Simulation summary

Q: What does r²SCAN give for the (171) Ti2CuSi4 surface (Cmcm)?
A: The work function is 4.54 eV.

Q: What does r²SCAN give for the (110) Ca2Ga2O5 surface (Pbca)?
A: The surface energy is 1.29 J/m².

Q: What does r²SCAN give for beta-Ti3Au (Pm-3n)?
A: The volume is 16.5 Å³ per atom.
In experiments on Ti3Au (Pm-3n), the volume is 16.54 Å³/atom (diffraction).

Q: What does r²SCAN give for GaTi8N4 (I4/m)?
A: The energy of formation is -1.38 eV per atom.

Q: What does HSE give for Ca2SiSe4 (Pnma)?
A: The computed least direct gap is 3.46 eV.

Task: estimate the r²SCAN result for the (0001) Ag3O surface (P-31m).
Answer: work function 4.71 eV

Q: What does r²SCAN give for Fe5GeB2 (I4/mcm)?
A: The bulk modulus is 196 GPa.

Task: estimate the HSE result for orthorhombic LaScO3 (Pnma).
Answer: lattice thermal conductivity along a at 300 K by the Boltzmann equation in HSE06 4.57 W/(m K), lattice thermal conductivity along b at 300 K by the Boltzmann equation in HSE06 5.08 W/(m K), lattice thermal conductivity along c at 300 K by the Boltzmann equation in HSE06 5.40 W/(m K), free path beyond which half of the heat is carried at 300 K by the Boltzmann equation in HSE06 68.6 nm, mean lattice thermal conductivity with one isotope of each element at 300 K by the Boltzmann equation in HSE06 5.03 W/(m K) and share of the heat-carrying phonons' scattering that is by four-phonon collisions at 300 K by the Boltzmann equation in HSE06 8.8 %